Task: estimate the r2SCAN result for fluorite-type CoSi2 in No. 225 (remark: doubtful: it includes the strain energy of another functional's geometry).
Answer: enthalpy of formation -0.4 eV/atom
As measured, it has a formation enthalpy of -24.6 kcal/mol (298 K).

Task: estimate the PW91 result for ordered Cd0.5Hg0.5Te in No. 115 (remark: without LO-TO splitting).
Answer: highest optical phonon frequency at Γ 136 cm-1

Task: estimate the PBE result for the lithium hafnium molybdenum oxide Li2HfMoO6 in No. 5 (-2.4% (010) biaxial strain).
Answer: maximum first-shell Hf–neighbour separation r_max 2.125 Å and (010) out-of-plane strain 0.937 %

Task: estimate the PBE result for the strontium lead fluoride SrPbF4 in No. 123.
Answer: theoretical direct gap Eg,dir 4.882 eV

Task: estimate the HSE06 result for TiGeSiO6 in No. 3 ([010] axis strained uniaxially by -2%).
Answer: theoretical direct gap Eg,dir 6.133 eV

Q: What does PBE give for NaEuCd2 intermetallic in No. 123 (fixed NaEuTl2 cell)?
A: The net spin moment is 1.8 μB per atom.

Task: estimate the PBEsol result for an isolated sheet of tin vanadium sulfide SnV2S6 (fixed SnPt2S6 cell).
Answer: largest single-site spin moment (m_max) 0.543 Bohr magnetons

Task: estimate the PET-OMAD-S (machine-learned potential) result for ordered Sn0.25Ge0.125Si0.625 in No. 35.
Answer: enthalpy of formation 0.1 eV/atom

Task: estimate the r2SCAN+D4 result for Hg3SeTe2 in No. 20 (remark: doubtful: it includes the strain energy of another functional's geometry).
Answer: energy relative to the ordered I-4m2 structure -2.925 meV/atom

Task: estimate the r2SCAN result for K2TeBr6 in Fm-3m (at 2 GPa).
Answer: cell volume per atom 31 Å3/atom
In the lab, K2TeBr6 (Fm-3m) at ambient pressure shows a volume of 34.47 Å³/atom (diffraction).

Q: What does PBE give for Ga5AlAs6 in Cm (-0.75% biaxial strain in the (001) plane)?
A: The cell volume per atom is 24 Å3/atom.

Task: estimate the LDA result for AlCu intermetallic in No. 2 (remark: doubtful: it includes the strain energy of another functional's geometry).
Answer: enthalpy of formation -0.2 eV/atom
In experiments on AlCu (C2/m), the formation enthalpy is -9.8 kcal/mol, or -0.212 eV/atom (298 K).

Q: What does PBE+D3(BJ) give for InSbSe2Te in R3m?
A: The shear modulus (VRH average) is 13.84 GPa, the isotropic Young's modulus in the Voigt–Reuss–Hill (VRH) scheme is 36.85 GPa, the second-order elastic constant C11 is 74.25 GPa, the second-order elastic constant C12 is 34.44 GPa, the second-order elastic constant C13 is 23.40 GPa and the second-order elastic constant C33 is 39.21 GPa.

Task: estimate the r2SCAN+rVV10 result for ordered Ga0.5Al0.5Bi in No. 115.
Answer: cell volume per atom 32 Å3/atom

Q: What does PBEsol give for Fe2PtNi2 intermetallic in No. 107?
A: The largest single-site spin moment (m_max) is 2.669 Bohr magnetons.

Task: estimate the SCAN result for NaAu5 intermetallic in No. 191.
Answer: enthalpy of formation -0.2 eV/atom